{"compound": "Al5NAs2Bi2", "space_group": "R3m", "method": "r2SCAN meta-GGA", "crystallographic density Dx [g/cm³]": 5.049, "average nearest-neighbor distance ⟨dNN⟩ [Å]": 2.358, "lattice parameter a [Å]": 4.026, "cell length c [Å]": 50.37, "average distance from the Bi site to its 4 nearest neighbors [Å]": 2.658}
{"compound": "Co₄NbTa", "space_group": "P6₃mc", "method": "r2SCAN meta-GGA", "total magnetic moment per atom [μB/atom]": 1.21}
{"compound": "Ag3AuHg2O8", "space_group": "P-1", "method": "DFT (PBEsol)", "mean atomic volume [Å3/atom]": 12.8}
{"compound": "PtSSe", "space_group": "P3m1", "system": "uniaxially strained by +1% along [11-20]", "method": "rev-vdW-DF2", "mean atomic volume [Å3/atom]": 19.3}
{"compound": "Lu3ZrRu4", "space_group": "C2/m", "method": "r2SCAN meta-GGA", "mean atomic volume [Å3/atom]": 17.9}
{"compound": "AsLa₄Te₃", "space_group": "R-3m", "method": "PET-OMat-S (machine-learned potential)", "wavenumber of the lowest-lying optical phonon at the Brillouin zone centre (negative if imaginary) [cm^-1]": 52.48}
{"compound": "Hg₄S₄SeZn", "space_group": "R3m", "system": "using the Cd₄ZnS₄Se cell parameters", "method": "HSE06 hybrid DFT", "calculated bandgap energy [eV]": 0.71}
{"compound": "S₃Zr", "space_group": "P2₁/m", "system": "uniaxially strained by -1.5% along [001]", "lab value": "unstrained S3Zr (P21/m): hole mass = 0.49 m_e (along a, nano-ARPES)", "method": "r²SCAN+rVV10", "remark": "doubtful", "harmonic average of the effective mass of holes over crystal directions [m_0]": 0.959}
{"compound": "GaLuO₃", "space_group": "R3m", "method": "SCAN", "formation energy per atom [eV per atom]": -2.54}
{"compound": "Ag₂C₂CdO₆", "space_group": "P-3", "method": "r²SCAN+rVV10", "mean atomic volume [Å3/atom]": 12.7}
{"compound": "Cu₂GeHgS₃Se", "space_group": "Cm", "method": "r2SCAN meta-GGA", "mean atomic volume [Å3/atom]": 20.8}
{"compound": "Na₂O₄Se", "space_group": "Cmcm", "system": "uniaxially strained by -0.75% along [010]", "method": "DFT-LDA", "me* [m_0]": 0.52}